{"compound": "PuCl3", "system": "Te substituting for Cl (2-fold site) in a sheet, 1 in 24", "method": "DFT (PBEsol)", "computed gap between the highest occupied and lowest unoccupied levels [eV]": 0.000}
{"compound": "InGa₄AlSb₆", "space_group": "P2, No. 3", "method": "hybrid DFT (HSE06)", "computed largest gap near EF [eV]": 0.815, "computed gap between the highest occupied and lowest unoccupied levels [eV]": 0.815}
{"compound": "MnIr2Al4", "system": "(0001) film, about 13 Å thick (on the ordered crystal's own axes), with Sn for the outermost Al", "method": "r2SCAN+SOC", "work function φ [eV]": 4.54}
{"compound": "MnFe₂Co₄Pd₂", "space_group": "P3m1, No. 156", "system": "Ga-on-Co substitution (Ga_Co) (next to 9 Co and 3 Pd), x_Ga = 25%", "method": "DFT (r2SCAN)", "density of states within about 0.4 eV of the Fermi energy [states/eV per atom]": 0.716, "spin polarisation of the electronic states near the Fermi level [%]": -45.38, "net spin magnetisation per cell [Bohr magnetons]": 14.72, "maximum spin magnetic moment on a single atom [Bohr magnetons]": 3.237}
{"compound": "Mo₇CrN₈", "space_group": "P3m1, No. 156", "system": "Bi-on-Mo substitution (Bi_Mo) (site 3 of 3), substitution level 1/14", "method": "TM", "remark": "doubtful: it includes the strain energy of another functional's geometry", "substitution energy [eV]": 6.16}
{"compound": "dichromium triselenide (Cr₂Se₃)", "space_group": "P-31c, No. 163", "method": "HISS", "maximum spin magnetic moment on a single atom [Bohr magnetons]": 3.227, "observed": "Cr2Se3 (R-3): ordered moment = 2.6 μB (for Cr, 6.5 K, quoted from the magnetic structure study of Adachi et al.)"}
{"compound": "Ru₃CuAl₂", "space_group": "P-3m1, No. 164", "system": "(11-20)-oriented surface, 4.2-Å-thick slab", "method": "WC", "remark": "doubtful: it includes the strain energy of another functional's geometry", "γ_surf [J m⁻²]": 2.39}
{"compound": "Y₉Sn₃PTe₅", "space_group": "C2, No. 5", "system": "far configuration", "method": "hybrid DFT (HSE06)", "density of states within about 0.4 eV of the Fermi energy [states/eV per atom]": 0.227}
{"compound": "CaNbPd₆", "space_group": "P4/mmm, No. 123", "system": "neutral Pd-site vacancy (V_Pd) (next to 4 Nb and 8 Pd), 32-site supercell", "method": "hybrid DFT (HSE06)", "remark": "doubtful", "density of states within about 0.4 eV of the Fermi energy [states/eV per atom]": 0.222}
{"compound": "SrY3In2", "space_group": "Pmc21", "system": "(110) surface, 14.0 Å film", "method": "hybrid DFT (HSE06)", "remark": "doubtful: it includes the strain energy of another functional's geometry", "γ_surf [J m⁻²]": 1.02}
{"compound": "tetragonal scheelite BiVO4", "space_group": "I41/a", "system": "Zr substituting for V, 1 in 4", "method": "PET-OMAD-S (machine-learned potential)", "substitution energy [eV]": -0.73}
{"compound": "Cd₃HgZn₂Te₆", "space_group": "P1, No. 1", "method": "hybrid DFT (HSE06)", "lattice parameter a [Å]": 4.539, "b lattice parameter [Å]": 9.085, "c-axis lattice parameter [Å]": 10.15}
{"compound": "smirnite (Bi₂TeO₅)", "system": "P-on-Bi substitution (P_Bi) (3-fold site), substitution level 1/8", "method": "HSE06+D3(BJ)", "substitution energy [eV]": -1.09}
{"compound": "LaPt₂ZnSi", "space_group": "P4/nmm, No. 129", "method": "DFT (PBEsol)", "density of states within about 0.4 eV of the Fermi energy [states/eV per atom]": 0.690}
{"compound": "2H-tungsten disulphide", "system": "Zn-on-W substitution (Zn_W), substitution level 1/8", "method": "r2SCAN+rVV10", "remark": "doubtful: the moment doesn't fit the electron count, so bands are partly filled on this k-mesh", "net spin magnetisation per cell [Bohr magnetons]": 0.802, "maximum spin magnetic moment on a single atom [Bohr magnetons]": 0.077}
{"compound": "GeBi2Se4", "space_group": "R-3m", "system": "sheet, 2 layers", "method": "HSE12", "computed VBM–CBM gap [eV]": 1.14}
{"compound": "RuNbO₄", "space_group": "P-42₁m, No. 113", "system": "(100)-oriented surface, 4.8-Å-thick slab", "method": "DFT (r2SCAN)", "density of states within about 0.2 eV of the Fermi energy [states/eV per atom]": 0.159}
{"compound": "YPdSn", "space_group": "P31m", "system": "neutral Pd-on-Y antisite, 27-atom cell, from the pure elements", "method": "r2SCAN+SOC", "E_form [eV]": 2.74}
{"compound": "Ca2YPt9", "space_group": "C2/m", "system": "Sr substituting for Ca, 1 in 6", "method": "HSEsol", "density of states within about 0.4 eV of the Fermi energy [states/eV per atom]": 0.493}
{"compound": "V4ZnC2S", "space_group": "P-6m2", "method": "PET-MAD-S 1.6 (machine-learned potential)", "C44 [GPa]": 120.4, "Voigt-Reuss-Hill Poisson ratio ν_VRH": 0.217, "longitudinal acoustic velocity (polycrystalline average) [km/s]": 7.019, "transverse wave speed cT in a polycrystalline solid [km/s]": 4.219, "ΘD (elastic) [K]": 614.6}
{"compound": "La₆AgAuO₁₂", "space_group": "C2/m, No. 12", "method": "HSE12", "median optical transition energy [eV]": 9.396}
{"compound": "Ni₂CuAl₄", "space_group": "R-3m, No. 166", "system": "(10-11)-oriented surface, 10.4-Å-thick slab", "method": "hybrid DFT (HSE06)", "remark": "doubtful: it includes the strain energy of another functional's geometry", "γ_surf [J m⁻²]": 1.91}
{"compound": "magnesium orthosilicate (Mg₂SiO₄)", "space_group": "P-3m1, No. 164", "system": "As-on-Si substitution (As_Si), substitution level 1/6", "method": "DD-PBE0", "computed gap between the highest occupied and lowest unoccupied levels [eV]": 3.572, "net spin magnetisation per cell [Bohr magnetons]": 1, "maximum spin magnetic moment on a single atom [Bohr magnetons]": 0.308}
{"compound": "YBiO₃", "space_group": "R-3, No. 148", "system": "(0001)-oriented surface, 9.8-Å-thick slab", "method": "DFT (r2SCAN)", "computed VBM–CBM gap [eV]": 3.10, "observed": "YBiO3 (defective fluorite-type cubic, Fm-3m): smallest direct gap = 3.6 eV (film, spectroscopic ellipsometry and optical transmission)"}